SCAN gives hexagonal CrSi (chromium monosilicide) [#194] a calculated band gap E_g of 0.0 eV. Experimentally, CrSi (P213) has a band gap of 0 eV (metallic, no gap).

r2SCAN gives rhombohedral Mg2CaHgS4 [#160] a calculated band gap E_g of 1.6 eV.

HSE06@PBE gives hexagonal NaCl (table salt) [#186] (in the AgCl lattice) a calculated band gap E_g of 6.6 eV. In the lab, unstrained NaCl (Fm-3m) shows a band gap of 9.0 eV.

HSE03 predicts that tetragonal Ba2ScTaO6 [#123] has a calculated band gap E_g of 2.1 eV. In the lab, Ba2ScTaO6 (Fm-3m) shows a band gap of 4.66 eV (powder, diffuse reflectance).

PBEsol predicts that TiO2 [P3221] (on the lattice of GeO2) has a calculated band gap E_g of 3.5 eV. Experimentally, unstrained TiO2 (phase not stated) has a band gap of 3.05 eV (above 800 K).

LDA predicts that hexagonal Nb2MnCo3 [#194] has a calculated band gap E_g of 0.0 eV.

PBEsol gives cubic Hf3NbC4 [#221] (P = 4 GPa) a calculated band gap E_g of 0.0 eV.

PBEsol predicts that monoclinic Y3In2Al3N8 [#8] ((001)-plane biaxial strain: -0.8%) has a calculated band gap E_g of 1.2 eV.